Computed values

TiZrO4 in P-4m2, external pressure of 3 GPa; DFT-PBEsol; volume 10.2 Å³ per atom
InP3O9 (indium metaphosphate) in Cc, (001) biaxial strain, ε = -0.5%; PET-OMAD-S+D3(BJ) (machine-learned potential); volume 12.9 Å³ per atom; vs expt.: unstrained InP3O9 (Cc): volume 13.12 Å³/atom (diffraction)
Y2AlBN4 in P3m1, external pressure of 8 GPa; PET-OMAD-S (machine-learned potential); volume 12.4 Å³ per atom
Mg3Zn5O8 in Pm, Pm atomic arrangement with 42% mixed pairs; SevenNet-l3i5 (machine-learned potential); volume 12.3 Å³ per atom